Simulation summary

With Boltzmann equation in r²SCAN+U, we obtain for Li2AgCu3O6 in C2/m (temperature: 300) an orientation-averaged phonon thermal conductivity at room temperature from r²SCAN+U Boltzmann transport calculations of 9.56 W/(m K), a r2SCAN+U phonon thermal conductivity at room temperature in the direction of poorest heat conduction of 2.37 W/(m K), a maximum-to-minimum directional phonon thermal conductivity ratio at room temperature from r²SCAN+U of 9.8, a r2SCAN+U average phonon linewidth-to-frequency ratio at room temperature of 3.9 % and a relative contribution of phonon coherences to the lattice thermal conductivity at room temperature (BTE, r2SCAN+U) of 4.00 %.
Calculations on Cr12 Cs4 Ni8 O48 Rb1 Tl3 in R3, No. 146 (temperature: 300) with Boltzmann equation in r²SCAN+U (remark: without scattering by spins) yield an orientation-averaged phonon thermal conductivity at room temperature from r²SCAN+U Boltzmann transport calculations of 0.68 W/(m K), a r2SCAN+U BTE phonon thermal conductivity κ_ph in the direction of poorest heat conduction at room temperature of 0.65 W/(m K) and a κ_L,max/κ_L,min at room temperature from the r²SCAN+U phonon BTE of 1.06.
With Boltzmann equation in r²SCAN+U, we obtain for Cu4 Mg3 Mo1 O8 in R-3m, No. 166 (temperature: 300, grain: 50) an orientation-averaged phonon thermal conductivity at room temperature from r²SCAN+U Boltzmann transport calculations of 3.18 W/(m K), a r2SCAN+U BTE phonon thermal conductivity κ_ph in the direction of poorest heat conduction at room temperature of 2.93 W/(m K), a κ_L,max/κ_L,min at room temperature from the r²SCAN+U phonon BTE of 1.25, a mean relative phonon linewidth at room temperature (BTE, r2SCAN+U) of 5.48 % and a mean phonon thermal conductivity κ_ph at room temperature and 50 nm grain size calculated using r2SCAN with a Hubbard U correction of 2.8 W/(m K).
With Boltzmann equation in r²SCAN+U+rVV10, we obtain for F6 Mo1 Nb1 O2 in C2, No. 5 (temperature: 300) (remark: without scattering by spins) an orientation-averaged phonon thermal conductivity at room temperature from r²SCAN+U Boltzmann transport calculations of 4.38 W/(m K), a smallest eigenvalue of the κ_lat tensor (r2SCAN+U+vdW, T = 300 K) of 1.76 W/(m K) and a κ_L,max/κ_L,min at room temperature from the r²SCAN+U phonon BTE of 3.76.
In the lab, NaCoO2 (R-3m) shows a thermal conductivity of 37 W/(m K) (in the basal plane, 300 K). With Boltzmann equation in r²SCAN+U, we obtain for O3-NaCoO2 in R-3m, No. 166 (temperature: 300, grain: 20) an orientation-averaged phonon thermal conductivity at room temperature from r²SCAN+U Boltzmann transport calculations of 40.73 W/(m K), a r2SCAN+U BTE phonon thermal conductivity κ_ph in the direction of poorest heat conduction at room temperature of 16.12 W/(m K), a κ_L,max/κ_L,min at room temperature from the r²SCAN+U phonon BTE of 3.29, a mean relative phonon linewidth at room temperature (BTE, r2SCAN+U) of 0.80 %, a relative contribution of phonon coherences to the lattice thermal conductivity at room temperature (BTE, r2SCAN+U) of 0.00 % and a mean phonon thermal conductivity κ_ph at room temperature and 20 nm grain size calculated using r2SCAN with a Hubbard U correction of 14.3 W/(m K).
Calculations on Ge2 Ni1 O7 Si1 in P1, No. 1 (temperature: 300) with Boltzmann equation in r²SCAN+U (remark: without scattering by spins) yield an orientation-averaged phonon thermal conductivity at room temperature from r²SCAN+U Boltzmann transport calculations of 11.12 W/(m K), a r2SCAN+U phonon thermal conductivity at room temperature in the direction of poorest heat conduction of 10 W/(m K) and a κ_L,max/κ_L,min at room temperature from the r²SCAN+U phonon BTE of 1.25.
Calculations on γ-Bi2MoO6 (temperature: 300) with Boltzmann equation in r²SCAN+U yield an orientation-averaged phonon thermal conductivity at room temperature from r²SCAN+U Boltzmann transport calculations of 1.64 W/(m K), a r2SCAN+U BTE phonon thermal conductivity κ_ph in the direction of poorest heat conduction at room temperature of 1.17 W/(m K), a κ_L,max/κ_L,min at room temperature from the r²SCAN+U phonon BTE of 1.68, a r2SCAN+U average phonon linewidth-to-frequency ratio at room temperature of 4.7 % and an off-diagonal share of the phonon thermal conductivity at room temperature (Hubbard-corrected r2SCAN) of 35 %.
Calculations on KMoO2 in R-3m (temperature: 300) with Boltzmann equation in r²SCAN+U (remark: without scattering by spins) yield an orientation-averaged phonon thermal conductivity at room temperature from r²SCAN+U Boltzmann transport calculations of 11.57 W/(m K), a r2SCAN+U phonon thermal conductivity at room temperature in the direction of poorest heat conduction of 5.82 W/(m K) and a maximum-to-minimum directional phonon thermal conductivity ratio at room temperature from r²SCAN+U of 2.5.
Calculations on KFePtO4 in P2/m (temperature: 300) with Boltzmann equation in r²SCAN+U (remark: without scattering by spins) yield an orientation-averaged phonon thermal conductivity at room temperature from r²SCAN+U Boltzmann transport calculations of 9.84 W/(m K), a r2SCAN+U phonon thermal conductivity at room temperature in the direction of poorest heat conduction of 2.57 W/(m K) and a maximum-to-minimum directional phonon thermal conductivity ratio at room temperature from r²SCAN+U of 6.8.
With Boltzmann equation in r²SCAN+U, we obtain for CaAgNiReO6 in P21 (temperature: 300) (remark: without scattering by spins) an orientation-averaged phonon thermal conductivity at room temperature from r²SCAN+U Boltzmann transport calculations of 2.88 W/(m K), a r2SCAN+U BTE phonon thermal conductivity κ_ph in the direction of poorest heat conduction at room temperature of 2.65 W/(m K) and a κ_L,max/κ_L,min at room temperature from the r²SCAN+U phonon BTE of 1.16.
Calculations on Cu3 Ga1 In2 O6 in P63/mcm, No. 193 (temperature: 300, grain: 50) with Boltzmann equation in r²SCAN+U yield an orientation-averaged phonon thermal conductivity at room temperature from r²SCAN+U Boltzmann transport calculations of 16.87 W/(m K), a r2SCAN+U BTE phonon thermal conductivity κ_ph in the direction of poorest heat conduction at room temperature of 16.27 W/(m K), a κ_L,max/κ_L,min at room temperature from the r²SCAN+U phonon BTE of 1.05, a mean relative phonon linewidth at room temperature (BTE, r2SCAN+U) of 1.39 %, a relative contribution of phonon coherences to the lattice thermal conductivity at room temperature (BTE, r2SCAN+U) of 2.38 % and a mean phonon thermal conductivity κ_ph at room temperature and 50 nm grain size calculated using r2SCAN with a Hubbard U correction of 6.4 W/(m K).
With Boltzmann equation in r²SCAN+U, we obtain for Cs2Ni2Mo3O12 in P213 (temperature: 300) (remark: without scattering by spins) an orientation-averaged phonon thermal conductivity at room temperature from r²SCAN+U Boltzmann transport calculations of 0.89 W/(m K), a r2SCAN+U BTE phonon thermal conductivity κ_ph in the direction of poorest heat conduction at room temperature of 0.89 W/(m K) and a κ_L,max/κ_L,min at room temperature from the r²SCAN+U phonon BTE of 1.00.
Calculations on Ba2CuWO6 in I4/mmm (temperature: 300) with Boltzmann equation in r²SCAN+U (remark: without scattering by spins) yield an orientation-averaged phonon thermal conductivity at room temperature from r²SCAN+U Boltzmann transport calculations of 5.04 W/(m K), a r2SCAN+U phonon thermal conductivity at room temperature in the direction of poorest heat conduction of 3.35 W/(m K) and a maximum-to-minimum directional phonon thermal conductivity ratio at room temperature from r²SCAN+U of 1.8.
Calculations on monoclinic Ba2TiO4 (temperature: 300) with Boltzmann equation in r²SCAN+U yield an orientation-averaged phonon thermal conductivity at room temperature from r²SCAN+U Boltzmann transport calculations of 1.24 W/(m K), a r2SCAN+U BTE phonon thermal conductivity κ_ph in the direction of poorest heat conduction at room temperature of 1.08 W/(m K), a κ_L,max/κ_L,min at room temperature from the r²SCAN+U phonon BTE of 1.41, a r2SCAN+U average phonon linewidth-to-frequency ratio at room temperature of 5.0 % and an off-diagonal share of the phonon thermal conductivity at room temperature (Hubbard-corrected r2SCAN) of 30 %.
With Boltzmann equation in r²SCAN+U, we obtain for O4 Pt1 Ti1 in Cmmm, No. 65 (temperature: 300) an orientation-averaged phonon thermal conductivity at room temperature from r²SCAN+U Boltzmann transport calculations of 28.50 W/(m K), a r2SCAN+U BTE phonon thermal conductivity κ_ph in the direction of poorest heat conduction at room temperature of 18.33 W/(m K), a κ_L,max/κ_L,min at room temperature from the r²SCAN+U phonon BTE of 2.63, a mean relative phonon linewidth at room temperature (BTE, r2SCAN+U) of 1.93 % and a relative contribution of phonon coherences to the lattice thermal conductivity at room temperature (BTE, r2SCAN+U) of 1.35 %.
With Boltzmann equation in r²SCAN+U, we obtain for MoO3 in I4/m (temperature: 300) an orientation-averaged phonon thermal conductivity at room temperature from r²SCAN+U Boltzmann transport calculations of 4.74 W/(m K), a r2SCAN+U phonon thermal conductivity at room temperature in the direction of poorest heat conduction of 2.71 W/(m K), a maximum-to-minimum directional phonon thermal conductivity ratio at room temperature from r²SCAN+U of 3.2, a r2SCAN+U average phonon linewidth-to-frequency ratio at room temperature of 2.0 % and a relative contribution of phonon coherences to the lattice thermal conductivity at room temperature (BTE, r2SCAN+U) of 6.54 %.
With Boltzmann equation in r²SCAN+U, we obtain for In2 Mn1 O4 in Fd-3m, No. 227 (temperature: 300, grain: 50) (remark: without scattering by spins) an orientation-averaged phonon thermal conductivity at room temperature from r²SCAN+U Boltzmann transport calculations of 20.01 W/(m K), a r2SCAN+U BTE phonon thermal conductivity κ_ph in the direction of poorest heat conduction at room temperature of 20.01 W/(m K), a κ_L,max/κ_L,min at room temperature from the r²SCAN+U phonon BTE of 1.00 and a mean phonon thermal conductivity κ_ph at room temperature and 50 nm grain size calculated using r2SCAN with a Hubbard U correction of 5.9 W/(m K).
Calculations on Cs1 Cu1 O1 in Cmcm, No. 63 (temperature: 300) with Boltzmann equation in r²SCAN+U yield an orientation-averaged phonon thermal conductivity at room temperature from r²SCAN+U Boltzmann transport calculations of 1.38 W/(m K), a r2SCAN+U BTE phonon thermal conductivity κ_ph in the direction of poorest heat conduction at room temperature of 0.79 W/(m K), a κ_L,max/κ_L,min at room temperature from the r²SCAN+U phonon BTE of 2.80, a mean relative phonon linewidth at room temperature (BTE, r2SCAN+U) of 5.65 % and a relative contribution of phonon coherences to the lattice thermal conductivity at room temperature (BTE, r2SCAN+U) of 8.06 %.
Calculations on VF2 in P-3m1 (temperature: 300) with Boltzmann equation in r²SCAN+U+rVV10 (remark: without scattering by spins) yield an orientation-averaged phonon thermal conductivity at room temperature from r²SCAN+U Boltzmann transport calculations of 23.30 W/(m K), a r2SCAN+U BTE phonon thermal conductivity κ_ph in the direction of poorest heat conduction at room temperature of 3.84 W/(m K) and a phonon thermal conductivity anisotropy factor at room temperature (most over least conductive direction, vdW-corrected r2SCAN+U) of 8.6.
Calculations on Ba3 O6 W1 in C2/c, No. 15 (temperature: 300) with Boltzmann equation in r²SCAN+U yield an orientation-averaged phonon thermal conductivity at room temperature from r²SCAN+U Boltzmann transport calculations of 0.77 W/(m K), a r2SCAN+U BTE phonon thermal conductivity κ_ph in the direction of poorest heat conduction at room temperature of 0.73 W/(m K), a κ_L,max/κ_L,min at room temperature from the r²SCAN+U phonon BTE of 1.17, a r2SCAN+U average phonon linewidth-to-frequency ratio at room temperature of 6.4 % and an off-diagonal share of the phonon thermal conductivity at room temperature (Hubbard-corrected r2SCAN) of 59 %.
As measured, O5 V2 (Pmmn) has a thermal conductivity of 4.4 W/(m K) (298 K). With Boltzmann equation in r²SCAN+U+rVV10, we obtain for O5 V2 in P21/m, No. 11 (temperature: 300) an orientation-averaged phonon thermal conductivity at room temperature from r²SCAN+U Boltzmann transport calculations of 5.20 W/(m K), an avg. phonon Γ/ω (r2SCAN+U+vdW, 300 K) of 2.8 % and a relative contribution of phonon coherences to the lattice thermal conductivity at room temperature (BTE, r2SCAN+U) of 11.00 %.
With Boltzmann equation in r²SCAN+U, we obtain for La2Cu2O5 in P-1 (temperature: 300) (remark: without scattering by spins) an orientation-averaged phonon thermal conductivity at room temperature from r²SCAN+U Boltzmann transport calculations of 1.98 W/(m K), a r2SCAN+U BTE phonon thermal conductivity κ_ph in the direction of poorest heat conduction at room temperature of 1.71 W/(m K) and a κ_L,max/κ_L,min at room temperature from the r²SCAN+U phonon BTE of 1.37.
Calculations on Cu1 Na1 O2 in C2/m, No. 12 (temperature: 300) with Boltzmann equation in r²SCAN+U yield an orientation-averaged phonon thermal conductivity at room temperature from r²SCAN+U Boltzmann transport calculations of 18.95 W/(m K), a r2SCAN+U phonon thermal conductivity at room temperature in the direction of poorest heat conduction of 5.62 W/(m K), a maximum-to-minimum directional phonon thermal conductivity ratio at room temperature from r²SCAN+U of 7.3, a r2SCAN+U average phonon linewidth-to-frequency ratio at room temperature of 1.8 % and a relative contribution of phonon coherences to the lattice thermal conductivity at room temperature (BTE, r2SCAN+U) of 1.00 %.
With Boltzmann equation in r²SCAN+U, we obtain for Cu13Mg3Co4Pt3Rh3O26 in R3 (temperature: 300, grain: 50) an orientation-averaged phonon thermal conductivity at room temperature from r²SCAN+U Boltzmann transport calculations of 24.64 W/(m K), a r2SCAN+U BTE phonon thermal conductivity κ_ph in the direction of poorest heat conduction at room temperature of 22.62 W/(m K), a κ_L,max/κ_L,min at room temperature from the r²SCAN+U phonon BTE of 1.27, a mean relative phonon linewidth at room temperature (BTE, r2SCAN+U) of 0.74 % and a mean phonon thermal conductivity κ_ph at room temperature and 50 nm grain size calculated using r2SCAN with a Hubbard U correction of 5.3 W/(m K).